HSE06 run on Sc2CdSi2 in No. 127 finished: cell volume per atom = 18 Å³ per atom
PET-OMAD-S (machine-learned potential) run on InGa6As5Sb2 in No. 44, ε_biax = -1% in the (001) plane finished: cell volume per atom = 25 Å³ per atom
r2SCAN run on NaAg4I5 in No. 139 finished: cell volume per atom = 30 Å³ per atom
r2SCAN run on delafossite AgAlO2 in No. 166, ε_biax = -0.75% in the (10-10) plane finished: cell volume per atom = 11 Å³ per atom [expt.: unstrained AgAlO2 (P63/mmc): volume 11.09 Å³/atom (diffraction)]
MACE-MPA-0 (machine-learned potential) run on GaCoF6 in No. 148 finished: cell volume per atom = 13 Å³ per atom
SCAN run on NiB in No. 62 finished: cell volume per atom = 8 Å³ per atom [expt.: NiB (Cmcm): volume 8.02 Å³/atom (diffraction)]
r2SCAN run on CdHgMn2Te4 in No. 156 (remark: not the ground state) finished: cell volume per atom = 34 Å³ per atom
HSE06 run on Ti6LiAs2 in No. 189 finished: cell volume per atom = 16 Å³ per atom
HSE06 run on Ge2Sn5Si in No. 35, ε_biax = -3% in the (001) plane finished: cell volume per atom = 30 Å³ per atom
r2SCAN run on NbCu in No. 123 finished: cell volume per atom = 15 Å³ per atom
PBEsol run on Sc4InAl2N7 in No. 160 finished: cell volume per atom = 11 Å³ per atom
PET-OMat-S (machine-learned potential) run on Mg6AlGe in No. 123 finished: cell volume per atom = 21 Å³ per atom
HSE03+SOC run on NbRuIrCo in No. 47 finished: cell volume per atom = 14 Å³ per atom
SevenNet-0 (machine-learned potential) run on CaBeF4 in No. 88 finished: cell volume per atom = 11 Å³ per atom
optB88-vdW run on In2GaP3 in I-4m2 finished: cell volume per atom = 25 Å³ per atom
PBEsol run on LaMn2AlGaSi in P4mm finished: cell volume per atom = 17 Å³ per atom
TM run on Ba2CuAu in No. 160 (remark: doubtful: the cell isn't fully relaxed) finished: cell volume per atom = 36 Å³ per atom
PBEsol run on BaInP in No. 156 finished: cell volume per atom = 30 Å³ per atom
LDA run on Mo6GeSi2 in No. 189 finished: cell volume per atom = 14 Å³ per atom
PET-OMAD-S (machine-learned potential) run on InGaB2As3Sb in No. 8 finished: cell volume per atom = 20 Å³ per atom
r2SCAN+rVV10 run on TiNb in No. 227 finished: cell volume per atom = 17 Å³ per atom
HSEsol run on BeLi2Br4 in No. 121 finished: cell volume per atom = 26 Å³ per atom
r2SCAN run on OsGa3 in No. 136, P = 6 GPa finished: cell volume per atom = 17 Å³ per atom
PBE0 run on LiOH in No. 40 finished: cell volume per atom = 8 Å³ per atom [expt.: LiOH (P4/nmm): volume 9.08 Å³/atom (diffraction)]
r2SCAN run on MnCo2Sn4 in R-3m finished: cell volume per atom = 17 Å³ per atom
LDA run on MnAl5 in P-62m finished: cell volume per atom = 14 Å³ per atom
MACE-MPA-0 (machine-learned potential) run on Hf2NbC3 in No. 12 finished: cell volume per atom = 12 Å³ per atom
HSE06 run on WAuNi2 in No. 119 finished: cell volume per atom = 13 Å³ per atom
PBEsol run on MgZrZn in No. 129, ε_biax = +3.6% in the (001) plane finished: cell volume per atom = 19 Å³ per atom
HSEsol run on BaAuSn in No. 194, ε_biax = +0.75% in the (11-20) plane finished: cell volume per atom = 31 Å³ per atom
SevenNet-l3i5 (machine-learned potential) run on RuPt in R-3m finished: cell volume per atom = 15 Å³ per atom
LDA run on BaIrRhC2 in No. 119 finished: cell volume per atom = 15 Å³ per atom